When LaCu3Cr4O12 (space group Im-3) is calculated with r²SCAN+U, the theoretical density is 6.18 g cm⁻³ and the formation energy ΔEcp relative to the most competing phases is -25 meV per atom. When cotunnite-type strontium hydride is calculated with HSEsol, the mean atomic volume is 14.3 Å³ per atom. Experimentally, it has a volume of 14.93 Å³/atom (293 K, diffraction). When antiperovskite Y3TlC (space group Pm-3m) is calculated with DFT-r2SCAN, the mean atomic volume is 23.7 Å³ per atom. We ran DFT-HSE06 on Li3LaAs2 (space group P-3m1) and found that its calculated direct gap Eg^dir is 1.36 eV. When YMnPt (space group Pnma) is calculated with DFT-r2SCAN, the ΔHf is -0.91 eV per atom. When LuY2O4I (space group Cmc2_1) is calculated with DFT-HSE06, the mean atomic volume is 17.4 Å³ per atom. When Li3Ni5Ge2 (space group R-3m) is calculated with DFT-r2SCAN, the ΔHf is -0.24 eV per atom. When LiBa4Sb3O12 (space group Im-3m) is calculated with DFT-r2SCAN, the theoretical density is 6.61 g cm⁻³, the formation energy ΔEcp relative to the most competing phases is -51 meV per atom and the cohesive energy is 4.95 eV per atom. When RbLi4GaO4 (space group C222_1) is calculated with a learned potential, on a structure that the potential relaxed and DFT didn't, the MLIP-relaxed volume (no DFT relaxation) is 11.58 Å³ per atom, the MLIP formation energy (MLIP-relaxed structure, no DFT relaxation) is -2.078 eV per atom and the MLP-predicted formation energy with respect to competing phases for a structure relaxed by the MLP only, without DFT is 52 meV per atom. When SOCl2 (sulfurous dichloride) (space group P2_1/c) is calculated with r²SCAN+D4, the theoretical density is 2.07 g cm⁻³ and the formation energy ΔEcp relative to the most competing phases is -42 meV per atom. We ran r²SCAN+U, with Eu²⁺ and U = 5 eV on EuSO4 (space group Cmcm) and found that its r2SCAN+U energy of the lowest unoccupied 4f state is 13.6 eV and its highest filled 4f level in r2SCAN+U is 2.7 eV. We ran r²SCAN+U on BiMn4O3(SeO3)3 (space group P1) (remark: the magnetic order is undecided) and found that its maximum local moment m_max is 4.14 μ_B, its spontaneous magnetization is 0.00 T and its lowest energy among non-FM spin configurations, referenced to FM is -8 meV per magnetic atom. When Li2ZnGeO4 (lithium zinc germanate) (space group I-42m) (spin-unpolarized) is calculated with r²SCAN+U, the mean atomic volume is 10.6 Å³ per atom. When K3Al2H9 (space group P-3m1) is calculated with DFT-r2SCAN, the theoretical density is 1.65 g cm⁻³, the formation energy ΔEcp relative to the most competing phases is 27 meV per atom and the cohesive energy is 2.47 eV per atom. We ran r²SCAN+U on VF4 (vanadium tetrafluoride) (space group P2_1/c) and found that its mean atomic volume is 12.8 Å³ per atom. Experimentally, it has a volume of 12.83 Å³/atom (diffraction). We ran DFT-r2SCAN on YPaPt2 (space group Fm-3m) and found that its ΔHf is -0.96 eV per atom. We ran r²SCAN+rVV10 on TlPbCuO2 (space group P-1) and found that its mean atomic volume is 19.3 Å³ per atom. We ran DFT-r2SCAN on CoSbTe (space group Pmn2_1) and found that its ΔHf is -0.18 eV per atom. We ran DFT-r2SCAN on CoNiSn (space group P63/mmc) and found that its theoretical density is 9.47 g cm⁻³, its formation energy ΔEcp relative to the most competing phases is 159 meV per atom, its cohesive energy is 4.20 eV per atom and its D(EF) is 0.29 per eV per atom. We ran r²SCAN+rVV10 on AgRhP2Se6 (space group C2/c) and found that its mean atomic volume is 23.7 Å³ per atom. We ran DFT-r2SCAN on Ba5Pt2Bi (space group I4/mcm) and found that its calculated bandgap energy is 0.00 eV. We ran DFT-r2SCAN on NaSbN2 (space group R-3m) and found that its theoretical density is 5.75 g cm⁻³, its formation energy ΔEcp relative to the most competing phases is 247 meV per atom and its cohesive energy is 3.29 eV per atom. When N2SeS2O2 (space group C2/c) is calculated with r²SCAN+D4, the mean atomic volume is 17.8 Å³ per atom. We ran DFT-r2SCAN on Hf3OsC2 (space group P-3m1) and found that its maximum local moment m_max is 0.03 μ_B, its spontaneous magnetization is 0.03 T, its abs(P(EF)) is 5 % and its lowest energy among non-FM spin configurations, referenced to FM is 2 meV per magnetic atom.